tetragonal BaZr4Ru2Bi2 (P4/mmm, no. 123) / r2SCAN / E_form: -0.63 eV/atom
MgBeSn2P4 (I-4) / HSE06 / computed smallest direct gap: 1.96 eV / computed SOC-corrected band gap: 1.86 eV / theoretical density: 3.69 g/cm^3 / ΔE vs. competing phases: 36 meV/atom
AgCuZnSiS4 (Pc) / HSE06 / E_form: -0.67 eV/atom
TiO2-II (Pbcn) / HSE06 / E_form: -3.18 eV/atom; vs observed: TiO2 (phase not stated): formation enthalpy -944.7 kJ/mol (298 K)
orthorhombic BiIrSe (Pbca, no. 61) / r²SCAN+rVV10 / bulk modulus: 132 GPa
Eu3GaO (Pm-3m), (100) surface / RPBE / RPBE adsorption energy of N: -1.07 eV
CaFe2O4-type SrY2O4 / r2SCAN / modulus of rigidity (G): 68 GPa / Young modulus: 173 GPa; vs observed: shear modulus 64 GPa (polycrystal, 99% dense, ultrasonic pulse-echo), Young's modulus 162 GPa (orthorhombic)
tetragonal NiWO4 (P-421m, no. 113) / r²SCAN+U / computed smallest direct gap: 2.92 eV; vs observed: NiWO4 (P2/c): smallest direct gap 3.0 eV (nanostructure, UV-Vis-NIR absorbance)
CsPt6Te2 (Fmmm) / r²SCAN+rVV10 / atomic volume: 22.6 Å³ per atom
triclinic Ta2Sb3Se2S2 (P-1, no. 2) / r²SCAN+D4 / E_form: -0.69 eV/atom
rhombohedral ScMo(PO4)3 (R-3, no. 148) / HSE06 / computed smallest direct gap: 2.97 eV
monoclinic Rb2Y2Ti3O10 (P21/c, no. 14) / r2SCAN / atomic volume: 13.2 Å³ per atom
rhombohedral Ni6WO9 (R-3, no. 148) / r²SCAN+U / net spin moment: 0.00 μB per atom
Ba3Sr9Bi4I4Br8 (C2/m), (10-1) surface / r2SCAN / surface energy γ: 0.25 J/m²
hexagonal La3Mg3Ni2Zn (P-62m, no. 189) / PBEsol / net spin moment: 0.00 μB per atom
hexagonal Y2O2S / GW (G0W0@r²SCAN) / computed band gap Eg: 4.85 eV; vs observed: band gap 4.7 eV
cubic Sr4Ta6O19 (I23, no. 197) / r²SCAN+rVV10 / E_form: -3.26 eV/atom
ZnAl2O4 spinel / HSE06 / atomic volume: 9.4 Å³ per atom; vs observed: volume 9.44 Å³/atom (diffraction)
hexagonal LuZr2TaPbC3 (P-6m2, no. 187) / r2SCAN / E_form: -0.82 eV/atom
triclinic Bi2CrV2WO14 (P-1, no. 2) / r²SCAN+rVV10 / net spin moment: 0.00 μB per atom
orthorhombic Nb2O5 (Pnma, no. 62), compare: structure / LDA against the same structure relaxed again / E − E_ref (LDA, ref: lower-energy structure in the trial report): 57 meV/atom
triclinic AuTi15O32 (P-1, no. 2) / r2SCAN / E_form: -3.08 eV/atom
SiSe (Cmc21), interstitial H / the study of a defect (r²SCAN+rVV10, against HSE06's band edges) / defect formation energy for a midgap Fermi level, minimized over the allowed atomic chemical potentials: 1.58 eV
orthorhombic ordered In0.25Ga0.75Sb (Pmn21, no. 31) / HSE06 / computed band gap Eg: 0.66 eV; vs observed: In0.25Ga0.75Sb (alloy, F-43m): band gap 0.5 eV (polycrystal, 300 K, electrical and optical)